DFT results

When AlGa2InO6 in #8 is calculated with HSE06@PBE, the theoretical minimum vertical band gap is 4.118 eV.
When CdZnTe2 in P-4m2 is calculated with HSE06@PBE, the theoretical minimum vertical band gap is 1.692 eV.
When Al3ScO6 in #8 ((100) biaxial strain, ε = +1.2%) is calculated with mBJ, the theoretical minimum vertical band gap is 5.554 eV.
When Rb2PNO6 in #6 (lattice fixed to that of K2PNO6) is calculated with HSE06@PBE, the theoretical minimum vertical band gap is 5.263 eV.
When P2O3 in Pccn is calculated with PBE0, the theoretical minimum vertical band gap is 4.269 eV.
When ZnHgSeTe in #156 is calculated with mBJ, the theoretical minimum vertical band gap is 0.662 eV.
When Sn2SrPbO6 in #123 is calculated with HSE06@PBE, the theoretical minimum vertical band gap is 3.639 eV.
We ran mBJ on Mg4SeTe3 in #8 ((001) biaxial strain, ε = -1.5%) and found that its theoretical minimum vertical band gap is 3.064 eV.
We ran GW (G0W0 from LDA) on CuAu-ordered Ga2PAs in P-4m2 and found that its theoretical minimum vertical band gap is 1.603 eV. Experiment gives GaP0.5As0.5 (alloy, F-43m) a smallest direct gap of 2.04 eV (polycrystal, 1e+17 carriers per cm³, 300 K, electroreflectance).
When GeSiO4 in #20 is calculated with LDA, the theoretical minimum vertical band gap is 4.245 eV.
When AuNaCs2Cl6 in #139 ((110) biaxial strain, ε = -1.2%) is calculated with HSE06@PBE, the theoretical minimum vertical band gap is 2.160 eV.
We ran GGA-PBE on Al2Cd2InScO8 in #6 (under 3 GPa) and found that its theoretical minimum vertical band gap is 1.700 eV.
We ran HSE06@PBE on Ge4SSe3 in Pm (-2.4% biaxial strain in the (001) plane) and found that its theoretical minimum vertical band gap is 1.142 eV.
We ran HSE06@PBE on CsH2AsO4 in #11 (uniaxial strain ∥ [100]: -0.5%) and found that its theoretical minimum vertical band gap is 5.814 eV.
We ran PBE0@PBE on WSnO5 in #31 (under 9 GPa) and found that its theoretical minimum vertical band gap is 3.563 eV.
When HgCsAs3O6 in #146 ((0001) biaxial strain, ε∥ = +2%, ε⊥ = 0) is calculated with GGA-PBEsol, the theoretical minimum vertical band gap is 1.664 eV.
We ran r²SCAN on GaAlO3 in R3c and found that its theoretical minimum vertical band gap is 4.421 eV. Experimentally, GaAlO3 (alloy, R-3c) has a band gap of 6.45 eV (film, XPS energy-loss onset).
When Al2BP3 in #156 is calculated with r²SCAN, the theoretical minimum vertical band gap is 1.293 eV.
When AlGa4Sb5 in #82 is calculated with HSE06@PBE, the theoretical minimum vertical band gap is 0.987 eV. Experiment gives Al0.2Ga0.8Sb (alloy, F-43m) a band gap of 0.94 eV (300 K, cast ingot, p-type 8.6e17 to 2.8e18 cm-3, optical).
We ran r2SCAN+rVV10 on AlB3N4 in #12 ((001) biaxial strain, ε = +1%) and found that its theoretical minimum vertical band gap is 3.086 eV.
When GaBi2ScO6 in #146 (uniaxial strain ∥ [0001]: -1%) is calculated with GLLB-SC, the theoretical minimum vertical band gap is 5.227 eV.
We ran LDA on Cd4SSeTe2 in #156 (remark: doubtful: the gap is so narrow that the bands may be crossed or inverted) and found that its theoretical minimum vertical band gap is 0.116 eV.
When In5P3As2 in #160 is calculated with r2SCAN0+D4, the theoretical minimum vertical band gap is 1.492 eV. Experimentally, In5P3As2 (alloy, F-43m) has a band gap of 0.93 eV (film, 4 K, photoluminescence).
We ran GW (G0W0 from PBEsol) on Al2GaScN4 in #6 (uniaxial strain ∥ [010]: +2.25%) and found that its theoretical minimum vertical band gap is 4.264 eV.
We ran GGA-PBE on AlGa7Sb8 in #115 and found that its theoretical minimum vertical band gap is 0.205 eV.
When cubic ZrSrO3 is calculated with GW (G0W0 from PBE), the theoretical minimum vertical band gap is 5.306 eV.
When Ga2InN3 in #8 is calculated with GGA-PBEsol, the theoretical minimum vertical band gap is 0.723 eV.
When TiZrBa2O6 in #123 ((001) biaxial strain, ε∥ = +2.4%, ε⊥ = 0) is calculated with GGA-PBE, the theoretical minimum vertical band gap is 2.239 eV.
When CuCsCl3 in #20 ((001) biaxial strain, ε = -0.5%) is calculated with GGA-PBEsol, the theoretical minimum vertical band gap is 0.437 eV. Experiment gives CuCsCl3 (hexagonal, P6122) an optical gap of 2.2 eV (film, 298 K, direct, UV-Vis Tauc plot).
We ran HSE on Ge2STe in #8 and found that its theoretical minimum vertical band gap is 0.989 eV.
We ran GGA-PBEsol on NbTaLi2O6 in #146 (uniaxial strain ∥ [1-100]: +4.5%) and found that its theoretical minimum vertical band gap is 3.319 eV.
We ran HSE on GaInSc2O6 in #187 and found that its theoretical minimum vertical band gap is 3.950 eV.